Formula, Symmetry, System, lab value, Theory, Remark, Result
face-centered cubic Ru, -, under biaxial strain of +0.5% in the (111) plane, -, rSCAN, -, "near-Fermi-level density of states (DOS, window half-width ≈ 0.2 eV) 1.056 states/eV per atom; Fermi-surface average of v_F 7.016 10⁵ m/s; energy relative to the unstrained structure 1.444 meV atom⁻¹; mean biaxial stress (tension positive) 3.532 GPa"
Ba2In2O5, P21/c, -, "Ba2In2O5 (Ima2): optical gap = 2.94 eV (at an unstated temperature, by diffuse reflectance spectroscopy, on a polycrystal)", optB88-vdW, -, theoretical E_g^dir 1.960 eV
Fe3Pt, Pm-3n, parallel spin alignment, "Fe3Pt (Cu3Au type, Pm-3m): saturation moment per atom = 2.24 μB (0 K, ordered state)", r²SCAN, -, magnetic moment 2.31 μB/atom
La2GaAl2Sb, P-6m2, -, -, PBEsol, -, "near-Fermi-level density of states (DOS, window half-width ≈ 0.2 eV) 0.249 states/eV per atom"
beta-CoGa, -, under biaxial strain of +1.5% in the (111) plane, -, HSE06, -, theoretical energy gap 0.00 eV
TaW3C2N2, Cm, +0.8% uniaxial strain parallel to [001], -, r²SCAN, -, theoretical energy gap 0.00 eV
La5Si4, C2/m, -, -, BEEF-vdW, -, theoretical energy gap 0.00 eV
GaHfZr2N4, P2/m, -, -, r²SCAN, without LO-TO splitting, highest-frequency Γ mode without LO–TO splitting 582 cm⁻¹
Ca2TiO4, P4122, +1% uniaxial strain parallel to [001], -, HSE06, -, average transverse strain -0.349 %
In2Al2PAs3, Cmm2, under biaxial strain of +1.5% in the (001) plane, -, HSE03, -, theoretical E_g^dir 1.488 eV
Y5Ge3, P63/mcm, -, -, r²SCAN, -, cell volume per atom 25.1 Å3/atom
Sn2GeTeSe3, P1, -, -, PET-OMat-S (machine-learned potential), -, cell volume per atom 27.9 Å3/atom
Cs4Na2SbP, P-6m2, -, -, PBEsol, -, wavenumber of the lowest-lying optical phonon at the Brillouin zone centre (negative if imaginary) 36.11 cm⁻¹
Ba4O3, R-3m, at 1 GPa, -, SCAN+rVV10, -, "near-Fermi-level density of states (DOS, window half-width ≈ 0.2 eV) 0.359 states/eV per atom"
BiSbP2Te6, Cm, under biaxial strain of -4.5% in the (100) plane, -, vdW-DF3-opt1, -, theoretical energy gap 0.00 eV
CsOsBr6, R-3m, at a pressure of 1 GPa, -, r²SCAN, -, cell volume per atom 34.7 Å3/atom
HgCu5, P-62m, -, -, TM, -, "near-Fermi-level density of states (DOS, window half-width ≈ 0.2 eV) 0.288 states/eV per atom"
Sr2Fe3O5, Cmmm, "collinear AFM, moments changing sign from one (001) plane to the next", -, SOGGA11, doubtful: it includes the strain energy of another functional's geometry, energy difference E − E(FM start) 106.2 meV per Fe atom
K2ScTlI6, R3, -, -, PET-MAD-S 1.6+D3(BJ) (machine-learned potential), -, cell volume per atom 43.2 Å3/atom
CO2, P42/mnm, at a pressure of 0.5 GPa, -, PBEsol+D3(BJ), doubtful, m_h* (harmonic average over directions) 2.794 m_e
Pt5ZnAl2, Cmmm, -, -, TASK, -, 589 nm reflectivity 56.44 %; refractive index n (λ = 589 nm) 3.628; extinction coefficient at 589 nm 3.450; refractive index n (λ = 193 nm) 1.765; extinction coefficient at 193 nm 1.589
TlPS3, Immm, -, -, revPBE0, -, theoretical E_g^dir 3.603 eV; 50th-percentile optical transition energy 7.762 eV
PuSe2, P4/nmm, -, -, r²SCAN, -, "near-Fermi-level density of states (DOS, window half-width ≈ 0.2 eV) 0.650 states/eV per atom; DOS spin polarization near E_F 77.23 %; highest spin magnetic moment among all atomic sites 5.018 Bohr magnetons"
SrScS2, R-3m, fixed CaScS2 cell, -, HSE06, -, K_0 108 GPa